Benchmark for MnFe2O4 (Fd-3m)

Formation energy: calculated: DFT (PBEsol) -1.335 eV/atom | expt.: -1226.3 kJ/mol, or -1.8157 eV/atom (formation enthalpy, 298 K); -1228.8 kJ/mol, or -1.8194 eV/atom (formation enthalpy, cubic, 298 K)
Lattice constant a: calculated: DFT (PBEsol) 8.134 Å | expt.: 8.5 Å
Density: calculated: DFT (PBEsol) 5.692 g/cm³ | expt.: 4.99 g/cm³ (polycrystal, X-ray density); 5 g/cm³ (spinel, X-ray density); 4.969 g/cm³ (spinel, X-ray)
Net moment: calculated: DFT (PBEsol) 1 μB/atom; RPBE 1 μB/atom; DFT (r2SCAN) 1.588 μB/atom; DFT (PBE) 0.999 μB/atom; PW91 1 μB/atom; WC 1 μB/atom | expt.: 0.714 μB (saturation moment per atom, spinel); 0.643 μB (saturation moment per atom, spinel); 0.697 μB (saturation moment per atom, spinel, ceramic, extrapolated to 0 K, fired at 1330 C in air); 0.657 μB (saturation moment per atom, spinel)
Volume: calculated: rigid-ion Morse (force field) 10.79 Å³/atom; SevenNet-l3i5 (machine-learned potential) 11.64 Å³/atom; DFT (PBEsol) 9.611 Å³/atom; MACE-MPA-0 (machine-learned potential) 11.81 Å³/atom | expt.: 10.96 Å³/atom (diffraction)